According to DFT (PBEsol), the (100) surface of WGe2 [I4/mmm] (8.4 Å film) has an electronic DOS in a window of about ±0.2 eV centered on the Fermi energy of 0.528 states/eV per atom. At the DFT (PBE) level, neutral Vac_In (site 1 of 3) in rhombohedral In3AlO6 [R3] (40-site supercell, all Δμ = 0 relative to the elemental phases) shows an E_f of 7.70 eV. When Sr (Fm-3m) is measured, the shear modulus is 6.03 GPa and the Young's modulus is 15.6 GPa. When Sr (α (A1), Fm-3m) is measured, the Poisson's ratio is 0.28 (298 K). According to PET-MAD-S 1.6 (machine-learned potential), cubic strontium [Im-3m] has a polycrystalline shear modulus in the Voigt-Reuss-Hill approximation of 4.42 GPa, a polycrystalline Young's modulus (Hill) of 12.09 GPa, a C11 of 15.91 GPa, a C12 of 14.91 GPa, a C44 of 12.43 GPa and a ν_VRH of 0.368. At the vdW-DF-C09 level, tetragonal MgZnO2 (110) [P4/mmm] (thickness t = 6.4 Å) shows a surface energy σ of 1.24 J/m2. According to PBE+D3(BJ), trigonal Sn4Pt4S8Te7Se [P3m1] has a formation energy from the elements of -0.30 eV/atom. According to MACE-MPA-0 (machine-learned potential), neutral H_i in orthorhombic barium metaplumbate (30-site supercell, all Δμ = 0 relative to the elemental phases) has an E_f of -1.23 eV. Experimentally, NbC (Fm-3m) has a volume of 11.16 Å³/atom (diffraction). At the PET-OMat-S (machine-learned potential) level, rock-salt niobium carbide [Fm-3m] shows a volume of 11.4 Å^3/atom. As measured, bulk CsGaSe3 (monoclinic, one-dimensional chains with diselenide units, P21/c) has a band gap of 2.17 eV (powder, UV/vis diffuse reflectance). At the PBE0@PBE level, monoclinic CsGaSe3 (010) [P21/c] (thickness t = 19.2 Å) shows a calculated min. direct gap of 3.583 eV. According to PBE+D3(BJ)+U, zinc-blende ZnO (110) (thickness t = 9.8 Å) (remark: doubtful: it includes the strain energy of another functional's geometry) has a surface energy σ of 1.19 J/m2. According to DFT (PBE), orthorhombic In2SeS [Pmn21] has a volume of 27.4 Å^3/atom. As measured, Al0.8Ga0.2Sb (alloy, F-43m) has a band gap of 1.49 eV (300 K, cast ingot, p-type 8.6e17 to 2.8e18 cm-3, optical). At the vdW-DF2 level, orthorhombic GaAl4Sb5 (100) [Imm2] (thickness t = 6.5 Å) shows a calculated min. direct gap of 0.507 eV. At the revPBE level, Ti_Al (site 3 of 3) in trigonal AlGaN2 [P3m1] (x_Ti = 16.7%) (remark: doubtful: the moment doesn't fit the electron count, so bands are partly filled on this k-mesh) shows a total magnetization of the cell of 0.654 Bohr magnetons and a maximum spin magnetic moment on a single atom of 0.552 Bohr magnetons. According to HSE03, In_Zn in rhombohedral ScZnAlO4 [R3m] (-3% biaxial strain in the (0001) plane (indexed on the ordered cell), 1 in 4) (remark: doubtful) has a total magnetization of the cell of 0.500 Bohr magnetons and a maximum spin magnetic moment on a single atom of 0.049 Bohr magnetons. According to PBE+D3(BJ), monoclinic Hf2TiSe3Te3 [Cm] has an average interlayer spacing of 6.304 Å. At the DFT (PBE) level, rhombohedral ScInGaAlS6 [R3] shows a unit cell dimension a of 6.347 Å and a unit cell dimension c of 17.30 Å. According to DFT (PBE), tetragonal BaSrBi3Sb3 [P-4m2] (remark: doubtful: the cell and its end members may not have kept one structure) has a mixing energy relative to BaSrBi6 and BaSrSb6 in the P4/mmm structure of -1.385 meV per atom.